hexagonal In<sub>3</sub>PAs<sub>2</sub> [P6<sub>3</sub>mc, no. 186]
functional: GFN1-xTB (tight binding)
lowest Γ-point phonon frequency excluding acoustic modes (imaginary reported as negative): 18.26 cm^-1

delafossite copper indium oxide [R-3m, no. 166], +1.6% biaxial strain in the (11-20) plane, other dimensions held
functional: PBEsol
lowest Γ-point phonon frequency excluding acoustic modes (imaginary reported as negative): 124.4 cm^-1

calcite-type scandium orthoborate [R-3c, no. 167], on the lattice of InBO3
functional: MACE-MPA-0 (machine-learned potential)
lowest Γ-point phonon frequency excluding acoustic modes (imaginary reported as negative): 167.4 cm^-1

tetragonal Au<sub>4</sub>Al<sub>5</sub>Ga<sub>3</sub> [P-42m, no. 111], P-42m order with 58% unlike pairs
functional: MACE-MPA-0 (machine-learned potential)
lowest Γ-point phonon frequency excluding acoustic modes (imaginary reported as negative): 63.76 cm^-1

willemite-II Si3N4 [I-43d]
functional: PBEsol
lowest Γ-point phonon frequency excluding acoustic modes (imaginary reported as negative): 273.1 cm^-1
direction-averaged optical dielectric constant: 4.731
orientationally averaged refractive index in the long-wavelength limit: 2.175
extraordinary minus ordinary refractive index: 0.000
experiment: Si3N4 (P63/m): electronic permittivity 4; Si3N4 (phase not stated): refractive index 2 (at 500 nm)

O3-sodium cobalt oxide
functional: PBEsol
lowest Γ-point phonon frequency excluding acoustic modes (imaginary reported as negative): 198.5 cm^-1

hexagonal carborundum (SiC) [P-6m2, no. 187], +1.2% biaxial strain in the (0001) plane
functional: LDA
lowest Γ-point phonon frequency excluding acoustic modes (imaginary reported as negative): 67.90 cm^-1

C11b Hf<sub>2</sub>Cu, +2.4% uniaxial strain along [001], other dimensions held
functional: PET-MAD-S 1.6 (machine-learned potential)
lowest Γ-point phonon frequency excluding acoustic modes (imaginary reported as negative): 120.6 cm^-1

tetragonal HfTiN<sub>2</sub> [P4/mmm, no. 123], +0.8% uniaxial strain along [110]
functional: r2SCAN
lowest Γ-point phonon frequency excluding acoustic modes (imaginary reported as negative): 202.8 cm^-1

cubic titanium orthosilicate (TiSiO<sub>4</sub>) [F-43m, no. 216]
functional: r2SCAN
lowest Γ-point phonon frequency excluding acoustic modes (imaginary reported as negative): -37.72 cm^-1

molybdenum(IV) sulfide (MoS<sub>2</sub>), sheet, -1.6% uniaxial strain in its plane, at right angles to a shortest lattice vector
functional: non-SCC DFTB+LJ (tight binding)
lowest Γ-point phonon frequency excluding acoustic modes (imaginary reported as negative): 477.6 cm^-1

trigonal zinc silicon nitride (ZnSiN<sub>2</sub>) [P3m1, no. 156], +1.5% biaxial strain in the (0001) plane, other dimensions held
functional: PBEsol
lowest Γ-point phonon frequency excluding acoustic modes (imaginary reported as negative): 164.8 cm^-1